compound  symmetry  case  measured  theory  remark  calculated band gap [eV]
SnSi  -  film with its surfaces parallel to the (100) planes, thickness of about 11 Å, with substitution of the outermost Si by Al  -  PBE+rVV10L  -  0.00
(1 1 0)-oriented zinc-blende AlN surface  -  film 9.2 angstroms in thickness  bulk AlN (zincblende, F-43m): band gap = 5.34 eV  PBE+D3(BJ)  -  2.79
Al2PAs  Pmn21  (110) surface, 6.8 Å film  -  GLLB-SC  -  3.13
wurtzite ZnS  P63mc  (10-10) surface, 9.8 Å film  bulk ZnS (2H, P63mc): band gap = 3.91 eV (2 K, gap at Gamma)  PBE+D3  -  2.37
(1 0 0)-oriented B2Te5 surface  No. 87  film 4.0 angstroms in thickness  -  PBE+D3(BJ)  -  0.00
AlGaO3  No. 6  -  AlGaO3 (alloy, R-3c): band gap = 6.45 eV (film, XPS energy-loss onset)  GW (G0W0@PBEsol)  -  4.94
SiGe2N4  P21/m  (010) surface, 6.0 Å film  -  HSE06@PBE  -  2.67
(11-20)-oriented CdMgSTe surface  No. 156  film 6.5 angstroms in thickness  -  GLLB-SC  -  3.77
Ga3AlO6  No. 146  -  Al0.5Ga1.5O3 (alloy, monoclinic beta, C2/m): band gap = 5.15 eV (film, XPS energy loss onset)  WC  -  2.97
(11-20)-oriented AgHF2 surface  No. 166  film 5.6 angstroms in thickness  -  HSE03  -  3.69
HfZr2Si3O12  P2  -  -  PBE  -  4.87
(11-20)-oriented AgCuCl2 surface  No. 156  film 7.9 angstroms in thickness  -  HSE06  -  2.92
(10-10)-oriented NiFe surface  No. 166  film 4.4 angstroms in thickness  -  LDA  -  0.00
(1 0 0)-oriented Cs2TiBrICl4 surface  No. 107  film 3.7 angstroms in thickness  -  r²SCAN  -  1.93
In3AlO6  No. 8  -  -  LAK  -  1.70
AuBi2  -  (111) film, about 8 Å thick  -  PBEsol  -  0.00
(11-20)-oriented BaSrF4 surface  No. 166  film 4.3 angstroms in thickness  -  HSE06@PBE  -  7.72
(0 0 1)-oriented LiAg2 surface  No. 10  film 20.2 angstroms in thickness  -  PBE  -  0.00
(0 1 0)-oriented GaAl3PSb3 surface  No. 8  film 6.3 angstroms in thickness  -  PBEsol  -  0.00
Ge3Sn3N8  C2  -  -  HSEsol  -  1.83
In5As2Sb3  No. 160  -  InAs0.4Sb0.6 (alloy, F-43m): optical gap = 0.1 eV (298 K, approximate composition of gap minimum; may be raised by Moss-Burstein shift, optical absorption)  HSE06  -  0.00
Fe2SeTe  No. 99  atomically thin sheet, 2 layers thick  -  rev-vdW-DF2  -  0.00
antifluorite Li2Se  Fm-3m  (111) surface, 17.2 Å film  -  LDA  -  2.95
WC-type NbN  P-6m2  (11-20) surface, 10.2 Å film  bulk NbN (Fm-3m): band gap = 0 eV (a metal, no gap)  LDA  -  0.00
BaZn2Sn2  -  film with its surfaces parallel to the (100) planes, thickness of about 7 Å, with substitution of the outermost Ba by Cs  -  LDA+SOC  -  0.00
brookite TiO2  Pbca  (010) surface, 13.8 Å film  bulk TiO2 (brookite, Pbca): band gap = 3.23 eV  HSE06  -  3.79
Zr2Ir  No. 140  -  band gap = 0 eV (a metal, no gap)  PBEsol  -  0.00
β-brass (CuZn)  -  (1 1 0) face, film 8.2 angstroms in thickness  bulk CuZn (Pm-3m): band gap = 0 eV (metallic, no gap)  PBE+D3(BJ)  -  0.00
(11-20)-oriented Ge4Si3C surface  No. 156  film 9.4 angstroms in thickness  -  LDA  doubtful: the gap is so narrow that the bands may be crossed or inverted  0.02
InAs  -  film with its surfaces parallel to the (110) planes, thickness of about 11 Å, with substitution of the outermost As by Sb  -  HSE06  -  1.03
(1 1 0)-oriented 3C-SiC surface  -  6.2 Å slab, dangling bonds saturated with H  bulk SiC (β (cubic, 3C), F-43m): band gap = 2.3 eV  HSE06@PBE  -  3.44
In4SnPb3  I-42m  -  -  rev-vdW-DF2  -  0.00